DFT results

Task: estimate the HSE06 result for monoclinic AsTe2 (No. 12) (+3% shear deformation between [001] and [010]).
Answer: calculated band gap Eg 0.00 eV

Task: estimate the HSE06 result for tetragonal Hf2N2O (No. 139) (remark: doubtful: the pseudopotential, basis or grid may have caused an error).
Answer: calculated band gap Eg 2.54 eV

Task: estimate the PET-OMat-S (machine-learned potential) result for orthorhombic AlNi2Pt2Co4Si3 (No. 42).
Answer: formation energy -0.34 eV/atom

Q: What does PBEsol give for tetragonal NiCo2RuSi8 (No. 123) (under biaxial strain of +1% in the (001) plane)?
A: The average volume per atom is 13.2 Å3/atom.

Q: What does r²SCAN+D3(BJ) give for tetragonal SnRh2Y (No. 139) (+1.5% shear deformation between [110] and [001])?
A: The calculated band gap Eg is 0.00 eV.

Q: What does r2SCAN give for In2GaAsBi2 (I-4m2)?
A: The average volume per atom is 32.9 Å3/atom.

As measured, Lu2S3 (R-3c) has a highest zone-centre phonon of 312 cm⁻¹ (doped, highest Raman peak).
Task: estimate the PBEsol result for monoclinic lutetium(III) sulfide (No. 15) (remark: without LO-TO splitting).
Answer: maximum zone-center phonon frequency (no LO-TO splitting) 330 cm⁻¹

Q: What does r2SCAN give for orthorhombic RuWV4 (No. 65)?
A: The lattice parameter a is 4.245 Å, the unit-cell edge length b is 9.042 Å, the length of lattice vector c is 4.248 Å, the ρ is 9.954 g/cm^3, the ⟨dNN⟩ is 2.597 Å and the distance from tungsten to the closest atom in its first coordination shell is 2.604 Å.

Q: What does r²SCAN+D3(BJ)-ATM give for tetragonal RbKH2F4 (No. 97)?
A: The εs is 6.5.

Task: estimate the PBEsol result for CdIr2Sn2 (P-3m1) (+3% biaxial strain in the (0001) plane).
Answer: calculated band gap Eg 0.00 eV

Q: What does LDA give for orthorhombic Na2GeBr2Cl2 (No. 65)?
A: The shear sound speed (polycrystalline) is 1.841 km s⁻¹ and the elastic-constant Debye temperature TD is 210.4 K.

Task: estimate the PET-OMat-S (machine-learned potential) result for InAlS3 (R3c).
Answer: C44 29.13 GPa, Poisson's ratio (Hill) 0.309, polycrystalline longitudinal sound velocity 5.628 km s⁻¹, shear sound speed (polycrystalline) 2.956 km s⁻¹ and elastic-constant Debye temperature TD 363.1 K

Q: What does PBEsol give for monoclinic ZnC4H4Se4 (No. 5)?
A: The εs is 5.6.

Task: estimate the PBEsol result for tetragonal Ga2ScLa (No. 123) (-1% [001] uniaxial strain).
Answer: average volume per atom 21.6 Å3/atom

Q: What does PET-OMat-S (machine-learned potential) give for trigonal AlIn2N2P (No. 156)?
A: The average volume per atom is 17.3 Å3/atom.

Task: estimate the BEEF-vdW result for monoclinic NbTaCSe2 (No. 12).
Answer: average volume per atom 18.5 Å3/atom